## scandium aluminum nitride ScAl₂N₃ (space group I4̄m2, tetragonal), uniaxially strained by -2.25% along [100], zero transverse strain
DFT-LDA results
theoretical band gap: 2.22 eV

## intermetallic Y₃Au₂In (space group P4/mmm, tetragonal), (100) plane strained biaxially by +1%
DFT (PBEsol) results
lowest optical phonon at the zone centre (negative if imaginary): 46.26 cm⁻¹

## CaGe₄O₉ (space group C2, monoclinic), (010) plane strained biaxially by -0.5%
rigid-ion Morse (force field) results
volume: 12.7 Å³/atom

## scandium zinc sulfide Sc₃ZnS (space group Pm3̄m, cubic)
DFT (PBEsol) results
Poisson's ratio (Hill average): 0.239
longitudinal speed of sound in a polycrystal: 6.362 km/s
transverse speed of sound in a polycrystal: 3.727 km/s
elastic Debye temperature: 444.7 K

## intermetallic La₂Ir₂Zn (space group Immm, orthorhombic)
PET-OMat-S (machine-learned potential) results
volume: 22.3 Å³/atom

## CsLiZrF6 (space group P312)
HSE06 hybrid DFT results
theoretical smallest direct gap: 9.191 eV

## vanadium oxide VO₂ (space group Pnnm, orthorhombic), cell parameters taken from MnO₂
OFR2 results
density of states within about 0.2 eV of the Fermi level: 0.457 states/eV per atom
spin polarisation near the Fermi level: 99.87 %
largest spin moment on one atom: 1.048 μB

## Bi₃AsTe₆ (space group R3m, rhombohedral)
DFT-LDA results
remark: doubtful: the gap is so narrow that the bands may be crossed or inverted
theoretical smallest direct gap: 0.073 eV

## Cs₃La₃S₃Te₂Se (space group Cm, monoclinic)
PBEsol+D3(BJ) results
volume: 33.7 Å³/atom

## ordered In₀.₈Ga₀.₂N (space group Imm2, orthorhombic)
r2SCAN meta-GGA results
formation energy: -0.17 eV/atom

## strontium platinum oxide Sr₂PtO₄ (space group Cmmm, orthorhombic)
r2SCAN+D3(BJ)-ATM results
lowest optical phonon at the zone centre (negative if imaginary): 86.82 cm⁻¹
mean electronic relative permittivity: 4.048
long-wavelength refractive index (mean over directions): 2.012

## Mg₃PBrI₂ (space group Pm, monoclinic)
DFT (PBEsol) results
mean electron effective mass: 0.25 m_e

## Sr₂K₂NiO₂Se₂ (space group I4/mmm, tetragonal)
DFT (PBEsol) results
lowest optical phonon at the zone centre (negative if imaginary): 69.15 cm⁻¹

## gallium selenide GaSe (space group Pnnm, orthorhombic)
r2SCAN+D4 results
lowest optical phonon at the zone centre (negative if imaginary): 51.87 cm⁻¹
mean electronic relative permittivity: 7.560
long-wavelength refractive index (mean over directions): 2.749
observed: GaSe (phase not stated): electronic permittivity 6.55, refractive index 3 (at 514 nm)

## strontium silver zinc silicide SrAgZnSi₂ (space group I4̄m2, tetragonal)
DFT (PBEsol) results
bulk modulus: 80 GPa

## aluminum tin sulfide Al₂SnS (space group I4̄2d, tetragonal)
DFT (PBEsol) results
remark: doubtful
static dielectric constant: 17.2

## wurtzite InP (space group P6₃mc, hexagonal), [11̄00] axis strained uniaxially by +0.5%
r2SCAN meta-GGA results
energy relative to the unstrained cell: 0.193 meV/atom
uniaxial stress, positive in tension: 0.482 GPa

## antiperovskite Ca3SnO (space group Pm-3m), -4.5% uniaxial strain along [111]
CHGNet 0.3.0 (machine-learned potential) results
lowest optical phonon at the zone centre (negative if imaginary): -185.3 cm⁻¹

## Ti₄AuAsC₂ (space group P6̄m2, hexagonal), cell parameters taken from Ti₄AuAsN₂
r2SCAN meta-GGA results
mean distance to the nearest neighbour: 2.263 Å
mean distance from the C site to its 6 nearest neighbours: 2.124 Å

## intermetallic TaRhCo₄ (space group F4̄3m, cubic)
PBEsol+DMFT results
largest lasting moment of a d shell in the paramagnet: 0.597 μB
largest instantaneous moment of a d shell: 1.548 μB
mass enhancement of the quasiparticles: 1.833

## Mg₂GaPN₄ (space group Pmn2₁, orthorhombic)
PBEsol+D3(BJ) results
remark: doubtful: it includes the strain energy of another functional's geometry
formation energy: -1.01 eV/atom

## lead magnesium sulfide Pb₃MgS₄ (space group R3̄m, rhombohedral)
PET-MAD-S 1.6 (machine-learned potential) results
formation energy: -0.91 eV/atom

## Ga₃Al₃P₄As₂ (space group Pmm2, orthorhombic)
r2SCAN meta-GGA results
lowest optical phonon at the zone centre (negative if imaginary): 71.68 cm⁻¹
mean lattice thermal conductivity at 300 K: 30.54 W/(m K)
mean lattice thermal conductivity at 300 K with a single isotope of each element: 31.08 W/(m K)

## GeS (space group P3m1)
optB86b-vdW results
volume: 23.3 Å³/atom
observed: GeS (Pnma): volume 20.48 Å³/atom (diffraction)